Computed values

| compound | space group | system | functional | remark | result | measured |
|---|---|---|---|---|---|---|
| ordered Si1.5Ge0.5C | No. 36 | at 16 GPa | GFN1-xTB (tight binding) | - | volume 13 Å³/atom | - |
| Mo2VTaSe8 | No. 187 | - | optB88-vdW | - | density of states within about 0.4 eV of the Fermi level 0.326 states/eV per atom; spin polarisation near the Fermi level -11.11 %; largest spin moment on one atom 1.165 μB | - |
| Sb2AsPF | No. 12 | +2% biaxial (001) strain at constant perpendicular cell length | PBE+D3(BJ) | - | density of states within about 0.2 eV of the Fermi level 0.164 states/eV per atom; energy relative to the unstrained cell 4.690 meV/atom; mean in-plane stress, positive in tension 1.759 GPa | - |
| monoclinic ZrO2 | P21/c | - | HSE06@PBE | - | calculated band gap 5.5 eV | band gap 5.5 eV |
| ordered In0.5Ga0.5P | No. 156 | - | MACE-MPA-0+D3(BJ) (machine-learned potential) | without LO-TO splitting | highest zone-center phonon 365 cm-1 | In0.5Ga0.5P (alloy, F-43m): highest zone-centre phonon 372 cm⁻¹ (infrared transmission) |
| NiAuO2 | No. 194 | uniaxial [1-100] strain of -3% | GGA-PBEsol | - | volume 11 Å³/atom | - |
| AlGa5N6 | Cm | - | PET-OMAD-S (machine-learned potential) | - | bulk modulus 185 GPa | - |
| ordered Cd0.5Hg0.5Se | No. 31 | - | r²SCAN | - | lowest optical phonon at the zone centre (negative if imaginary) 17.07 cm⁻¹ | - |
| KBC7 | No. 38 | - | PET-OMAD-S (machine-learned potential) | without LO-TO splitting | highest zone-center phonon 1475 cm-1 | - |
| Al5Ag3 | No. 38 | uniaxial [001] strain of +2.25% | GGA-PBEsol | - | longest distance from Al to its first shell of neighbours 2.917 Å; mean transverse strain -0.804 % | - |
| Pt2ZrSe6 | No. 164 | (0001) biaxial strain, ε = -1.2% | vdW-DF | - | density of states within about 0.2 eV of the Fermi level 0.129 states/eV per atom | - |
| ScP2S4Br | No. 123 | - | PET-MAD-S 1.6 (machine-learned potential) | - | formation energy -0.6 eV/atom | - |
| ordered Si0.5Ge0.5 | No. 45 | (001) biaxial strain, ε = +1.2% | MACE-MPA-0 (machine-learned potential) | - | volume 20 Å³/atom | - |
| Ge2Si | No. 12 | +1% biaxial (001) strain at constant perpendicular cell length | GGA-PBE | - | lowest optical phonon at the zone centre (negative if imaginary) 87.04 cm⁻¹ | - |
| ordered PbZr0.5Ti0.5O3 | No. 123 | optimization started from an orthorhombic Pmmm cell | r²SCAN | - | formation energy -2.6 eV/atom | - |
| LuYSi2O7 | No. 5 | (001) biaxial strain, ε = -1.6% | PET-OMAD-S (machine-learned potential) | - | volume 13 Å³/atom | - |
| CuNiV2Sc2 | No. 123 | - | BLYP | doubtful: it includes the strain energy of another functional's geometry | formation energy 0.0 eV/atom | - |
| CoFeMn2 | No. 123 | - | PBE+rVV10L | - | volume 11 Å³/atom | - |
| V5HfCN5 | No. 156 | - | MACE-MPA-0 (machine-learned potential) | - | elastic constant C44 107.4 GPa; Poisson's ratio (Hill average) 0.317; longitudinal speed of sound in a polycrystal 7.585 km/s; transverse speed of sound in a polycrystal 3.927 km/s; elastic Debye temperature 615.8 K | - |
| Fe3Rb2O4 | No. 15 | - | PBE+U | - | volume 17 Å³/atom | - |
| Mg | Im-3m | - | GGA-PBEsol | doubtful | mean Fermi velocity 11.01 10⁵ m/s | - |
| VMgBaO4 | No. 107 | - | LDA | - | magnetic moment 0.1 μB/atom | - |
| MnGe | P213 | -1.5% biaxial strain in the (001) plane | MACE-MPA-0 (machine-learned potential) | - | energy relative to the unstrained cell 4.987 meV/atom; mean in-plane stress, positive in tension -4.056 GPa | - |
| Bi2MnS4 | No. 166 | - | LAK | doubtful: it includes the strain energy of another functional's geometry | formation energy -0.6 eV/atom | - |
| GaBNP | No. 156 | - | r²SCAN | - | lowest optical phonon at the zone centre (negative if imaginary) 165.4 cm⁻¹ | - |
| SnCu2Au | No. 38 | - | LDA | - | density of states within about 0.2 eV of the Fermi level 0.285 states/eV per atom | - |
| Ti3ScN4 | No. 221 | at the lattice parameters of ScAl3N4 | PET-OMat-S (machine-learned potential) | - | shear modulus (Hill average) 188.0 GPa; Young's modulus (Hill average) 472.7 GPa; elastic constant C11 667.2 GPa; elastic constant C12 152.5 GPa; elastic constant C44 152.1 GPa | - |
| Al2GaP2Sb | No. 44 | - | GGA-PBEsol | - | volume 23 Å³/atom | - |
| Pb2TiSnO6 | Pmm2 | - | GGA-PBEsol | - | electron effective mass 0.60 m_e | - |
| Sn3ScSi4 | No. 221 | - | GGA-PBEsol | - | volume 22 Å³/atom | - |
| KTaO3 | Pm-3m | - | LDA | - | lowest optical phonon at the zone centre (negative if imaginary) 119.3 cm⁻¹; mean electronic relative permittivity 5.449; long-wavelength refractive index (mean over directions) 2.334; birefringence (extraordinary less ordinary index) 0.000 | electronic permittivity 4.592, refractive index 2.24 (cubic perovskite, single crystal, paraelectric phase) |
| PtBa4O6 | No. 167 | - | HSE06@PBE | - | calculated smallest direct gap 3.533 eV | - |